{"compound": "SrCaZnF6", "space_group": "P-31c", "method": "r²SCAN", "C11 [GPa]": 106, "C12 [GPa]": 60.1, "C13 [GPa]": 54.5, "C33 [GPa]": 65.3, "C44 [GPa]": 37.7, "C15 [GPa]": 8.8}
{"compound": "Ba(AsF6)2", "space_group": "P-1", "method": "r²SCAN+rVV10", "C11 [GPa]": 56.5, "C12 [GPa]": 14.6, "C13 [GPa]": 11.7, "C22 [GPa]": 53.1, "C23 [GPa]": 15.0, "C33 [GPa]": 39.4}
{"compound": "In2GeSe4", "space_group": "C2/m", "method": "r²SCAN+rVV10", "C44 [GPa]": 17.8, "C55 [GPa]": 24.4, "C66 [GPa]": 30.0, "C15 [GPa]": 1.0, "C25 [GPa]": -12.2, "C35 [GPa]": -5.9}
{"compound": "Ti4AgSi4", "space_group": "C2/m", "method": "r²SCAN", "C46 [GPa]": 5.2}
{"compound": "Sc6Co2Si", "space_group": "Immm", "method": "r²SCAN", "C44 [GPa]": 47.6, "C55 [GPa]": 33.1, "C66 [GPa]": 46.9}
{"compound": "CsSmP4O12", "space_group": "P2_1/c", "method": "r²SCAN", "C11 [GPa]": 93.0, "C12 [GPa]": 36.7, "C13 [GPa]": 33.6, "C22 [GPa]": 110, "C23 [GPa]": 48.3, "C33 [GPa]": 123}
{"compound": "AgCuSe2", "space_group": "C2/m", "method": "r²SCAN", "C11 [GPa]": 39.8, "C12 [GPa]": 21.1, "C13 [GPa]": 27.8, "C22 [GPa]": 120, "C23 [GPa]": 38.0, "C33 [GPa]": 66.5}
{"compound": "wurtzite GaN", "method": "r²SCAN", "C11 [GPa]": 363, "C12 [GPa]": 133, "C13 [GPa]": 95.0, "C33 [GPa]": 401, "C44 [GPa]": 98.0, "observed": "C11 390 GPa (single crystal, 300 K), C12 141 GPa (wurtzite, 300 K), C13 106 GPa (wurtzite, single crystal, bulk), C33 398 GPa (single crystal, 300 K), C44 105 GPa (298 K)"}